Computed values

- BiSbTe3, S_Te (next to 1 Bi and 2 Sb) in a sheet, on 1 of 12 sublattice sites: DFT-PBE (remark: doubtful) electron affinity 4.56 eV
- alumotantite (aluminum orthotantalate), (010) surface plane, 11.3 Å slab: AM05 (remark: doubtful: it includes the strain energy of another functional's geometry) surface energy 1.40 J/m2
- GaB2As3 [No. 156]: DFT-PBEsol lattice constant a 3.572 Å, lattice constant c 8.964 Å
- BaSn3 [No. 194]: DFT-PBEsol density of states within about 0.2 eV of the Fermi level 0.420 states/eV per atom
- TaNbO5 [P2/m], As substituting for O (site 5 of 6), 5% As: DFT-r2SCAN largest spin moment on one atom 0.398 μB
- rhombohedral chromic bromide: r2SCAN+rVV10 largest spin moment on one atom 3.045 μB; vs measured: ordered moment 2.74 μB (for Cr, extrapolated to 0 K, by neutron diffraction, on a powder)
- (11-20) NiAs-type SnCu surface [No. 194], 8.2 Å slab: DFT-PBE density of states within about 0.2 eV of the Fermi level 0.440 states/eV per atom
- (100) YNi2Si2 surface [No. 139], 7.9 Å slab: DFT-r2SCAN work function 4.21 eV
- ZnCd2F2Br4 [No. 139]: DFT-PBEsol highest zone-centre vibration of the computed cell 481.5 cm⁻¹
- fluorite-type barium difluoride, Cs_Ba, with 12.5% cesium: BLYP net spin moment of the cell 1 μB, largest spin moment on one atom 0.073 μB
- AlInN2 [No. 160]: DFT-r2SCAN volume 12.9 Å³/atom
- (100) sodium bismuth disulfide surface [No. 43], 10.2 Å slab: WC (remark: doubtful: it includes the strain energy of another functional's geometry) surface energy 0.53 J/m2
- trigonal Te [P3121], (0001) surface, 5.9 Å film: DFT (LDA) surface energy 0.29 J/m2
- ZrTiSeS5 [No. 6]: PBE+D3(BJ) mean spacing of the layers 8.918 Å
- (010) TiGeSi surface [No. 43], 8.6 Å slab: WC density of states within about 0.2 eV of the Fermi level 0.889 states/eV per atom
- InGa2As3 [I-4m2], (100) surface, 10.4 Å film: rVV10 calculated band gap 0.43 eV
- SnGeSi2O8 [No. 1]: DFT-PBEsol mean electronic relative permittivity 2.729, long-wavelength refractive index (mean over directions) 1.652
- SnGe4C [P3m1], Sb substituting for Sn, 1 in 4: PET-OMAD-S (machine-learned potential) substitution energy 0.19 eV
- HfZr [No. 187], neutral V_Hf, 36-atom cell, Zr-rich growth conditions: PET-OMat-S (machine-learned potential) defect formation energy 2.31 eV
- SnSiO4 [No. 113], neutral Sn_Si, pure-element reservoirs, 24-atom supercell: SevenNet-0 (machine-learned potential) defect formation energy 3.32 eV
- (100) NbWMo surface [No. 42], 7.9 Å slab: DFT-PBE work function 3.52 eV
- gallium monosulfide [No. 187], atomically thin sheet, N = 4 layers: HSE06@PBE calculated smallest direct gap 2.862 eV; vs measured: bulk GaS (P63/mmc): smallest direct gap 2.92 eV (modulated reflectance at room temperature)
- (100) NbVO5 surface [No. 31], 7.4 Å slab: DFT-PBE electron affinity 4.87 eV
- ScAlN2 [P4/mmm], (110) surface, 12.9 Å film: DFT-PBEsol surface energy 1.14 J/m2
- In3GaAl4 [Pm]: DFT-r2SCAN (remark: doubtful: the cell and its end members may not have kept one structure) energy of mixing from GaAl and InAl in the Pm structure 9.350 meV/atom
- (001) fcc gold surface, 6.1 Å slab: DFT-PBEsol mean distance to the nearest neighbour 2.859 Å, distance between the film's outermost nuclei 4.008 Å, shortest distance between two atoms 2.859 Å
- niobium disilicide, (0001)-oriented film, thickness ≈ 9 Å: DFT-PBEsol lattice constant a 4.769 Å, lattice constant b 8.260 Å, mean distance to the nearest neighbour 2.563 Å, height between the outermost atoms 6.600 Å
- (110) tetragonal AGS surface, 10.0 Å slab: revPBE (remark: doubtful: it includes the strain energy of another functional's geometry) surface energy 0.22 J/m2
- orthorhombic germanium(II) selenide, atomically thin sheet, N = 2 layers: HSE06@PBE electron affinity 3.33 eV; vs measured: GeSe (Pnma): electron affinity 4.27 eV (ionisation energy less the band gap)
- PtNi3Ge2Si2 [No. 99], (001) biaxial strain, ε_∥ = -1%: DFT-PBE density of states within about 0.4 eV of the Fermi level 0.306 states/eV per atom
- YTaGa6 [I4mm], (100) surface, 6.0 Å film: DFT-r2SCAN (remark: doubtful: it includes the strain energy of another functional's geometry) surface energy 1.25 J/m2
- Zn3SSe2 [No. 186]: PET-OMAD-S (machine-learned potential) energy of formation -0.71 eV/atom